Simulation summary

[HSE06] Pb3Zn3V2TeO14 in P321: ε_∞ = 3.93, optical index n = 1.98, Δn = 0.006, optical reflectivity at photon energies below E_g = 0.109, electronic contribution to the polarizability = 39.6 Å³ per formula unit [measured: Pb3Zn3V2TeO14 (cheremnykhite): refractive index = 1.986 (at 589 nm, least principal value)]
[HSE06] rock-salt cesium bromide: ε_∞ = 2.47, optical index n = 1.57, Δn = 0.000, optical reflectivity at photon energies below E_g = 0.049, electronic contribution to the polarizability = 7.40 Å³ per formula unit [measured: CsBr (Pm-3m): electronic permittivity = 2.83, refractive index = 1.6984]
[HSE06] LaCuFeO4(O2) in P1: ε_∞ = 4.67, optical index n = 2.16, Δn = 0.291, optical reflectivity at photon energies below E_g = 0.135, electronic contribution to the polarizability = 16.4 Å³ per formula unit
[PBEsol+U] barium vanadium oxide (Ba2V3O9) in P2_1: ε_∞ = 4.15, ε_ionic = 9.92, optical index n = 2.04, Δn = 0.122, optical reflectivity at photon energies below E_g = 0.117, electronic contribution to the polarizability = 25.1 Å³ per formula unit
[HSE06] βII-lithium manganese orthosilicate: ε_∞ = 2.84, optical index n = 1.68, Δn = 0.045, optical reflectivity at photon energies below E_g = 0.065, electronic contribution to the polarizability = 7.60 Å³ per formula unit
[HSE06] CaTi5O11 in Pnma: ε_∞ = 4.76, optical index n = 2.18, Δn = 0.035, optical reflectivity at photon energies below E_g = 0.138, electronic contribution to the polarizability = 26.8 Å³ per formula unit
[r2SCAN] zinc indium aluminum sulfide (ZnInAlS4) in I-4: ε_∞ = 5.10, ε_ionic = 3.21, optical index n = 2.26, Δn = 0.014, optical reflectivity at photon energies below E_g = 0.149, electronic contribution to the polarizability = 21.9 Å³ per formula unit
[r2SCAN] lanthanum gallate in Imma: ε_∞ = 4.65, ε_ionic = 23.2, optical index n = 2.16, Δn = 0.052, optical reflectivity at photon energies below E_g = 0.134, electronic contribution to the polarizability = 7.72 Å³ per formula unit
[r2SCAN] BaGa2Sb2O7 in R32: ε_∞ = 3.37, optical index n = 1.84, Δn = 0.125, optical reflectivity at photon energies below E_g = 0.087, electronic contribution to the polarizability = 22.9 Å³ per formula unit, wavenumber of the highest-lying longitudinal polar phonon = 921 1/cm
[r2SCAN] lanthanum indium sulfide (LaIn3S6) in P2_1/m: ε_∞ = 7.57, ε_ionic = 13.3, optical index n = 2.75, Δn = 0.112, optical reflectivity at photon energies below E_g = 0.218, electronic contribution to the polarizability = 37.1 Å³ per formula unit
[r2SCAN and r2SCAN+rVV10] zinc-blende gallium antimonide in F-43m: ε_∞ = 15.2, ε_ionic = 1.09, optical index n = 3.90, Δn = 0.000, optical reflectivity at photon energies below E_g = 0.350, electronic contribution to the polarizability = 11.2 Å³ per formula unit [measured: electronic permittivity = 14.4 (optical dielectric constant), refractive index = 3.82 (at the band-gap energy)]
[r2SCAN+U and HSE06] SrLaMnSnO6 in P1: ε_∞ = 4.45, ε_ionic = 15.3, optical index n = 2.11, Δn = 0.082, optical reflectivity at photon energies below E_g = 0.127, electronic contribution to the polarizability = 16.4 Å³ per formula unit